Computed values

crystal & space group & system & functional & remark & result & measured \\
\hline
In5GaAs2Sb4 & P1 & neutral As antisite on the Sb site (site 4 of 4), 36-atom supercell & PBE0+SOC & doubtful & calculated widest gap near the Fermi level 0.800 eV; calculated gap between filled and empty levels 0.800 eV & - \\
CdI2-type tin diselenide & - & Au dopant on a Sn site, 1 of 9 replaced & HSE & doubtful: the cells may differ in a second way, such as a distortion that only some of them made, so their differences needn't come from the stated change & calculated widest gap near the Fermi level 1.100 eV; calculated gap between filled and empty levels 0.000 eV & undoped SnSe2 (CdI2 type (C6), P-3m1): band gap 1.0 eV (indirect) \\
M-type lutetium tantalate & - & P dopant on an O site (4-fold site), 12.5% P-doped & r2SCAN-L & - & calculated widest gap near the Fermi level 0.960 eV; calculated gap between filled and empty levels 0.000 eV & - \\
chalcopyrite zinc silicon phosphide & - & Ni dopant on a Zn site, 1 of 8 replaced & LDA & doubtful: the moment doesn't fit the electron count, so bands are partly filled on this k-mesh & calculated widest gap near the Fermi level 0.770 eV; calculated gap between filled and empty levels 0.000 eV & ZnSiP2 (chalcopyrite, I-42d): band gap 2.1 eV (earlier experiments on single crystals) \\
In2Al3As4Sb & I-4m2 & neutral missing As atom (site 1 of 2), 30-atom supercell & HSE & - & calculated widest gap near the Fermi level 0.932 eV; calculated gap between filled and empty levels 0.000 eV & - \\
In5As3S3 & Pm & N dopant on a S site (2-fold site), 1 of 9 replaced & M05 & - & calculated widest gap near the Fermi level 1.791 eV; calculated gap between filled and empty levels 1.791 eV; net spin moment of the cell 1 μB; largest spin moment on one atom 0.738 μB & - \\
weissbergite (thallium antimony sulfide) & P-1 & As dopant on a S site (site 4 of 4), 1 of 16 replaced & HSE & - & calculated widest gap near the Fermi level 0.583 eV; calculated gap between filled and empty levels 0.269 eV; net spin moment of the cell 1 μB; largest spin moment on one atom 0.304 μB & undoped TlSbS2 (P-1): band gap 1.42 eV (thermal gap, conductivity vs temperature) \\
In4Ga3AlSb8 & Pm & Zn dopant on a Ga site (site 1 of 3), 1 of 6 replaced & HSE & - & calculated widest gap near the Fermi level 0.468 eV; calculated gap between filled and empty levels 0.000 eV & - \\
RhTeBr & P3m1 & Mn substituting for Rh, 1 in 9 & PBE0 & doubtful & calculated widest gap near the Fermi level 0.530 eV & - \\
post-perovskite magnesium metagermanate & - & Pb dopant on a Ge site, 1 of 6 replaced & M05 & - & calculated widest gap near the Fermi level 4.899 eV; calculated gap between filled and empty levels 4.899 eV & undoped MgGeO3 (Pbca): optical gap 5.68 eV (polycrystal, 295 K, diffuse reflectance) \\
LiNbO3-type zinc metastannate & - & Ge dopant on an O site, 1 of 24 replaced & r²SCAN & - & calculated widest gap near the Fermi level 1.140 eV; calculated gap between filled and empty levels 0.511 eV & undoped ZnSnO3 (R3c): band gap 3.4 eV \\
CdSn4Se5 & I4 & - & r²SCAN & - & calculated widest gap near the Fermi level 0.215 eV; calculated gap between filled and empty levels 0.215 eV & - \\
zinc-blende cadmium selenide & - & - & r2SCAN+D4 & - & calculated widest gap near the Fermi level 1.065 eV; calculated gap between filled and empty levels 1.065 eV & band gap 1.7 eV (sphalerite, 300 K, direct) \\
monoclinic aluminum niobate & - & Ni dopant on an Al site, 1 of 6 replaced & HSE & doubtful & calculated widest gap near the Fermi level 2.799 eV & - \\
YLuSc2O6 & R3 & - & HSE & - & calculated widest gap near the Fermi level 6.289 eV; calculated gap between filled and empty levels 6.289 eV & - \\
Hf2TiO6 & P4_2/mnm & Zr dopant on a Ti site, 1 of 4 replaced & HSE & - & calculated widest gap near the Fermi level 4.362 eV; calculated gap between filled and empty levels 4.362 eV & - \\
ordered Ga0.625Al0.375Sb & Amm2 & neutral missing Ga atom (site 2 of 3), 32-atom supercell & HSE & - & calculated widest gap near the Fermi level 0.814 eV; calculated gap between filled and empty levels 0.000 eV & - \\
Tl3Cu3Ta2S8 & P1 & Cd substituting for Cu (site 2 of 2), 1 in 6 & DD-RSH-CAM & - & calculated widest gap near the Fermi level 1.661 eV; calculated gap between filled and empty levels 0.892 eV; net spin moment of the cell 1 μB; largest spin moment on one atom 0.110 μB & - \\
wurtzite boron phosphide & P6_3mc & - & HSE & - & calculated widest gap near the Fermi level 1.705 eV; calculated gap between filled and empty levels 1.705 eV & BP (adamantine, F-43m): band gap 2.0 eV (300 K) \\
SrH12O6Cl2 & P321 & Br dopant on a Cl site, 1 of 4 replaced & HISS & - & calculated widest gap near the Fermi level 6.674 eV; calculated gap between filled and empty levels 6.674 eV & - \\
RbKAuSb & Amm2 & - & GW (G0W0@r2SCAN) & - & calculated widest gap near the Fermi level 1.620 eV; calculated gap between filled and empty levels 1.620 eV & - \\
W8Sn4TeS15Se8 & P1 & - & HSE & - & calculated widest gap near the Fermi level 0.780 eV; calculated gap between filled and empty levels 0.780 eV & - \\
In3Ga4P7 & R3m & Al dopant on a Ga site (site 4 of 4), 1 of 12 replaced & r²SCAN & - & calculated widest gap near the Fermi level 1.253 eV; calculated gap between filled and empty levels 1.253 eV & - \\
orthorhombic gallium(III) selenide & - & - & GGA-PBEsol & - & calculated widest gap near the Fermi level 0.515 eV; calculated gap between filled and empty levels 0.515 eV & Ga2Se3 (β, Cc): band gap 1.98 eV (300 K, indirect, optical absorption) \\
NaH3Co2Mo2O10 & C2/m & - & HSE & - & calculated widest gap near the Fermi level 4.016 eV; calculated gap between filled and empty levels 4.016 eV; largest spin moment on one atom 2.710 μB & - \\
AgZn2AlSe4 & I-42m & - & HSE & - & calculated widest gap near the Fermi level 2.166 eV; calculated gap between filled and empty levels 2.166 eV & - \\
Pb4SSeTe2 & R-3m & - & HSE & - & calculated widest gap near the Fermi level 0.959 eV; calculated gap between filled and empty levels 0.959 eV & - \\
LiCNS & Pnma & - & EV93 & - & calculated widest gap near the Fermi level 3.987 eV; calculated gap between filled and empty levels 3.987 eV & - \\
TiMnO4 & P2_1/c & S dopant on an O site (next to 1 Mn and 2 Ti), 1 of 24 replaced & DD-RSH-CAM & - & calculated widest gap near the Fermi level 1.153 eV; calculated gap between filled and empty levels 1.153 eV; net spin moment of the cell 0.000 μB; largest spin moment on one atom 2.987 μB & - \\
FrAuCl3 & I4/mmm & S dopant on a Cl site (site 1 of 2), 1 of 24 replaced & r²SCAN & doubtful & calculated widest gap near the Fermi level 0.469 eV & - \\
Ca5VO6 & C2/m & - & HSE & not the ground state & calculated widest gap near the Fermi level 2.712 eV; calculated gap between filled and empty levels 2.712 eV; largest spin moment on one atom 2.458 μB & - \\
Al8PAs5Sb2 & Pm & neutral P-on-Sb antisite (site 1 of 2), 48-atom cell & GGA-PBEsol & - & calculated widest gap near the Fermi level 0.928 eV; calculated gap between filled and empty levels 0.928 eV & - \\